Calculated properties

According to PBE, Tl5Ag9Te6 in P312 has a theoretical band gap of 0.0 eV.
According to HSE06, In₃O₄F in C2/m has a theoretical band gap of 2.5 eV.
At the r2SCAN level, PbEuTi2O6 in Cmmm shows a theoretical band gap of 0.0 eV.
According to HSE06, potassium hafnium tin sulfide (K₄Hf₃Sn₂S₁₀) in P-1 has a theoretical band gap of 1.6 eV.
In the lab, PbBiO2Br (alloy, I4/mmm) shows a band gap of 2.3 eV (absorption edge in diffuse reflectance at ambient pressure). According to DD-r2SCANH with spin-orbit coupling, PbBiO₂Br (lead bismuth oxybromide) in Cmcm has a theoretical band gap of 3.1 eV.
At the HSE06 level, NaBe₂(BO₃)F₂ (NBBF) in C2 shows a theoretical band gap of 8.2 eV.
At the HSE06 level, Na3SbO4 in P2/c shows a theoretical band gap of 4.2 eV.
Experiment gives AgIO3 (Pca21) a band gap of 3.4 eV (approximate value). According to r2SCAN+rVV10, AgIO3 in R3c has a theoretical band gap of 2.8 eV.
Experiment gives Ni2B (I4/mcm) a band gap of 0 eV (metallic, no gap). According to r2SCAN, Ni2B in I4/mcm has a theoretical band gap of 0.0 eV.
At the r2SCANh level, barium cadmium oxide (BaCdO₂) in R-3m shows a theoretical band gap of 2.9 eV.
At the HSE06 level, Ba₂ZrGeO₆ in R-3m shows a theoretical band gap of 5.0 eV.
According to HSE06, Na₂MgGeTe₄ in I-42m has a theoretical band gap of 0.9 eV.
According to r2SCAN, Sc₃NiPt₂Sn₃ intermetallic in P-62m has a theoretical band gap of 0.0 eV.
Experimentally, LaWN3 (R3c) has a band gap of 1.2 eV (powder). According to DD-r2SCANH with spin-orbit coupling, perovskite lanthanum tungsten nitride has a theoretical band gap of 1.9 eV.
As measured, MgAl2S4 (Pnma) has an optical gap of 4.33 eV (at 13 K, by optical absorption, on a single crystal). According to GW (G0W0 from r2SCAN), MgAl2S4 in Pc (start: r²SCAN) has a theoretical band gap of 5.8 eV.
At the GW (G0W0 from r2SCAN) level, IrTe2I in Pca21 (start: r²SCAN) shows a theoretical band gap of 1.4 eV.
According to r2SCAN, strontium gadolinium copper telluride (SrGdCuTe₃) in Cmcm has a theoretical band gap of 0.9 eV.
At the HSE06 level, rubidium bismuth tantalum oxide (Rb₂BiTaO₆) in Fm-3m shows a theoretical band gap of 2.0 eV.
According to HSE06, Pb₃S₂I₂ in C2/m has a theoretical band gap of 2.0 eV.
According to HSE06, monoclinic cadmium orthotellurate has a theoretical band gap of 2.4 eV.
At the DD-r2SCANH with spin-orbit coupling level, SrBiO2I in P21/m shows a theoretical band gap of 4.6 eV.
According to HSE06, KCaBi intermetallic in P-62m has a theoretical band gap of 0.6 eV.
At the evGW0 level, ordered Mg₀.₅Zn₀.₅SiP₂ in Pc shows a theoretical band gap of 2.5 eV.
At the HSE06 level, ScHBr₂ in P6₃/mmc shows a theoretical band gap of 3.5 eV.
At the r2SCAN+rVV10 level, sodium copper antimonide (NaCu₂Sb₂) in I4/mmm shows a theoretical band gap of 0.0 eV.
At the r2SCAN level, RbCuCl₂F in I4/mcm shows a theoretical band gap of 1.2 eV.
Measurements on TlGaSn2Se6 (trigonal, R3) find a band gap of 1.86 eV. According to r2SCAN, thallium gallium tin selenide (TlGaSn₂Se₆) in P1 has a theoretical band gap of 2.0 eV.
At the HSE06 level, K2Tl8Se5 in C2 shows a theoretical band gap of 0.6 eV.
According to PBE, BaBiO₃ (barium bismuthate) in Pm-3m has a theoretical band gap of 0.0 eV.
At the r2SCAN level, V₁₃Al₃ intermetallic in Pm-3m shows a theoretical band gap of 0.0 eV.
At the r2SCANh level, rubidium chromium chloride (RbCrCl₃) in Cmcm shows a theoretical band gap of 2.2 eV.
According to r2SCAN, lithium iron chromium selenide (LiFeCr₄Se₈) in F-43m has a theoretical band gap of 0.3 eV.